Calculated properties

Formula & Symmetry & Functional & K$_0$ [GPa] & measured \\
\hline
Ba$_4$Ru$_3$O$_{10}$ & Cmce & rVV10 & 105 & bulk modulus = 113.3 GPa (X-ray diffraction to 5.4 GPa) \\
rock salt TiN & Fm$\bar{3}$m & OFR2 & 300 & bulk modulus = 318 GPa (rock-salt) \\
CeNiC$_2$ & Amm2 & HSEsol & 147 & - \\
cubic SrF$_2$ & Fm$\bar{3}$m & r2SCAN & 75 & bulk modulus = 71.4 GPa (220 K) \\